Q: What does HSE06+D3 give for C18H12N4 in P-1 (0.5 GPa)?
A: The longest H–X distance (X = first-shell neighbor) is 1.093 Å and the relative volume change is -4.171 %.

Task: estimate the PBEsol result for Mn2FeAs in F-43m (biaxially strained by +1% in the (110) plane).
Answer: magnetization M 0.75 μB/atom

Q: What does PBEsol0 give for HfGe3O8 in Cc?
A: The calculated band gap is 5.12 eV.

Task: estimate the PBEsol result for ordered ZrSe0.5S0.5 in Ama2.
Answer: average DOS within approximately ±0.4 eV of the Fermi level 0.607 states/eV per atom and energy relative to the ordered Imma structure -9.288 meV/atom

Q: What does MACE-MPA-0 (machine-learned potential) give for ScPt2Zn2 in P4/mmm?
A: The atomic volume is 17.1 A^3/atom.

Q: What does PET-MAD-S 1.6 (machine-learned potential) give for InIrF6 in R-3?
A: The elastic stiffness coefficient c44 is 43.57 GPa, the Poisson's ratio (Voigt–Reuss–Hill average) is 0.269, the polycrystalline P-wave velocity is 3.420 km s⁻¹, the v_t (polycrystal) is 1.923 km s⁻¹ and the elastic-constant Debye temperature T_D is 270.2 K.

Task: estimate the LDA result for AuInO2 in R-3m (same cell size and shape as AgInO2).
Answer: lowest Γ-point phonon frequency excluding acoustic modes (imaginary reported as negative) 91.62 1/cm

Task: estimate the PBEsol result for Nb8Pt in Fmmm.
Answer: atomic volume 17.1 A^3/atom

Q: What does HSE06 give for MgAg2SiTe4 in I-42m (-1.5% axial strain in the [110] direction)?
A: The mean strain normal to the load axis is 0.517 %.

Q: What does PBEsol give for Ti2Rh2ZnGa in C2/m?
A: The formation energy is -0.64 eV atom⁻¹.

Q: What does HSE06 give for HfTi3SiC2 in Cmcm?
A: The formation energy is -0.90 eV atom⁻¹.

Task: estimate the PBEsol result for NiPt3Si8 in Pm-3m (biaxially strained by +2.4% in the (110) plane, cell otherwise fixed) (remark: doubtful).
Answer: elastic strain energy 16.78 meV/atom

Q: What does r²SCAN+SOC give for cubic antiperovskite Ba3SnO (biaxially strained by +3% in the (001) plane)?
A: The calculated band gap is 0.00 eV.

Q: What does MS1 give for Ce2GeCl2 in P-3m1 (6 GPa)?
A: The magnetization M is 0.39 μB/atom.

Task: estimate the PET-OMat-S (machine-learned potential) result for Cr3Te4 in R-3.
Answer: atomic volume 22.9 A^3/atom

Q: What does PBEsol give for Mg2SbAs3 in Cmc21 (at 1.5 GPa)?
A: The calculated minimum vertical band gap is 0.681 eV.

Q: What does AM05 give for V4CuAgGa2 in Pm?
A: The average DOS within approximately ±0.2 eV of the Fermi level is 0.682 states/eV per atom.

Q: What does HSE06 give for WSi2 in Pnma (biaxially strained by -1.6% in the (001) plane)?
A: The atomic volume is 13.7 A^3/atom.
Measurements on unstrained WSi2 (I4/mmm) find a volume of 13.48 Å³/atom (diffraction).

Task: estimate the HSE06+D3 result for CF5NS2 in P-1 (at 1.5 GPa).
Answer: longest F–X distance (X = first-shell neighbor) 1.584 Å and relative volume change -11.12 %

Q: What does WC give for NbO-type MoN?
A: The calculated band gap is 0.00 eV.
When MoN (P63mc) is measured, the band gap is 0 eV (a metal, no gap).

Q: What does PBEsol+SOC give for V2SnO6 in P-31m (spins alternating (0001) planes)?
A: The average DOS within approximately ±0.4 eV of the Fermi level is 0.479 states/eV per atom, the max. atomic spin moment m_s is 0.810 μ_B and the largest magnitude of the atomic orbital moment μ_L is 0.022 μ_B.

Task: estimate the r²SCAN result for NaLa2TlSe3S in P1.
Answer: atomic volume 30.1 A^3/atom

Task: estimate the BEEF-vdW result for Ba2LaTaO6 in R-3 (+0.75% axial strain in the [1-100] direction) (remark: doubtful).
Answer: average electron effective mass 0.87 m_0

Task: estimate the r²SCAN+rVV10 result for Pt2Sn3 in P21/m (biaxially strained by +1.5% in the (010) plane).
Answer: average DOS within approximately ±0.2 eV of the Fermi level 0.345 states/eV per atom